We ran HSE06@PBE on the (10-10) surface of wurtzite MgTe [P63mc] (12.0 Å film) and found that its calculated Eg is 3.19 eV. Measurements on bulk MgTe (β, wurtzite, P63mc) find a band gap of 3.49 eV (direct). We ran HSE06@PBE on MoSeTe [P-3m1] and found that its calculated Eg is 0.77 eV. When γ-aluminum hydride is calculated with HSE06+D3(BJ), the calculated Eg is 4.29 eV. When AlH3 (R-3c) is measured, the optical gap is 3.72 eV (powder, UV-vis diffuse reflectance absorption edge). When T′-lanthanum cuprate is calculated with PBEsol, the calculated Eg is 0.00 eV. We ran HSE06 on Ca6Ge2SO [C2/m] and found that its calculated Eg is 1.15 eV. When the (010) surface of GeSi3C [Cm] (3.5 Å film) is calculated with PBE, the calculated Eg is 0.87 eV. When yttrium niobate [P2/c] is calculated with PBEsol, the calculated Eg is 3.38 eV. Measurements on YNbO4 (C2/c) find an optical gap of 4.4 eV (at an unstated temperature, from Tauc plots of transmittance, on a single crystal). When the (11-20) facet of TiSiC2 [R3m] (7.9 Å film) is calculated with LDA, the calculated Eg is 0.64 eV. We ran PBE on the (100) facet of GaAl2PAs2 [I-4m2] (6.0 Å film) and found that its calculated Eg is 0.31 eV. When the (10-10) surface of Ga5AlN6 [P31m] (9.5 Å film) is calculated with r²SCAN, the calculated Eg is 2.42 eV. When the (11-20) facet of cesium hexafluoroantimonate [R-3] (8.2 Å film) is calculated with PBE, the calculated Eg is 5.13 eV. We ran PBE+D4 on the (11-20) facet of BaCd2Sb2 [P-3m1] (4.9 Å film) and found that its calculated Eg is 1.13 eV. We ran r²SCAN on ordered PbSe0.8Te0.2 [C2/m] and found that its calculated Eg is 0.63 eV. When the (11-20) surface of NaLaO2 [R-3m] (7.2 Å film) is calculated with r²SCAN, the calculated Eg is 2.91 eV. We ran PBEsol on Ge2BiSbTe5 [Cm] (remark: doubtful: the gap is so narrow that the bands may be crossed or inverted) and found that its calculated Eg is 0.08 eV. We ran LDA on GaBNSb [R3m] and found that its calculated Eg is 0.00 eV. We ran HSE06@PBE on the (100) facet of ordered Ge0.5Si0.5O2 [Pmn2_1] (5.6 Å film) and found that its calculated Eg is 4.65 eV. We ran PBEsol on a (110) surface slab of aluminum arsenide (about 14 Å thick, with P for the outermost As) and found that its calculated Eg is 0.71 eV. We ran r²SCAN on the (10-11) facet of Cu4Al [R-3m] (9.0 Å film) and found that its calculated Eg is 0.00 eV. We ran optB88-vdW on a (100) surface slab of IrPtSi2 (about 7 Å thick (on the ordered crystal's own axes), with Co for the outermost Ir) and found that its calculated Eg is 0.00 eV. We ran HSE06@PBE on the (010) facet of ordered In0.4Ga0.2Al0.4P [Cm] (4.0 Å film) and found that its calculated Eg is 2.73 eV. We ran PBE0@PBE on boron nitride [F-43m] and found that its calculated Eg is 6.49 eV. Measurements on it find a band gap of 6.4 eV (cubic). When a (11-20) surface slab of NbSiC2 (about 8 Å thick) is calculated with r²SCAN, the calculated Eg is 0.00 eV. When the (10-10) surface of Na2LiF3 [P-3m1] (11.0 Å film) is calculated with LAK, the calculated Eg is 5.86 eV. When the (11-20) facet of ordered In0.5Ga0.5P [R-3m] (5.6 Å film) is calculated with PBEsol, the calculated Eg is 0.00 eV. In the lab, In0.5Ga0.5P (phase not stated) shows a band gap of 1.83 eV (p-type layer in tandem cell). When the (11-20) facet of ordered Cd0.5Zn0.5S0.5Se0.5 [P3m1] (4.1 Å film) is calculated with PBE, the calculated Eg is 2.50 eV. Experimentally, Cd0.5Zn0.5S0.5Se0.5 (wurtzite, P63mc) has a band gap of 2.43 eV (film, 300 K, optical transmission). When ordered Sn0.5Si0.5O2 [Fmmm] is calculated with r²SCAN, the calculated Eg is 3.08 eV. When rock-salt zinc oxide [Fm-3m] is calculated with AM05, the calculated Eg is 0.72 eV. In the lab, ZnO (phase not stated) shows a band gap of 3.2 eV (probably optical gap). We ran AM05 on ordered AlAs0.5P0.5 [P-4m2] and found that its calculated Eg is 1.18 eV. When the (101) facet of tetragonal Zr2Fe (4.2 Å film) is calculated with LDA, the calculated Eg is 0.00 eV. Measurements on bulk Zr2Fe (C16, I4/mcm) find a band gap of 0 eV (a metal, no gap). When a two-dimensional crystal of ordered ZrS0.5Se1.5 [Cm] (3 layers) is calculated with r2SCAN+D3(BJ), the calculated Eg is 0.79 eV. When aluminum nitride is calculated with HSE06@PBE, the calculated Eg is 5.36 eV. Measurements on AlN (P63mc) find a band gap of 6.0 eV (hexagonal).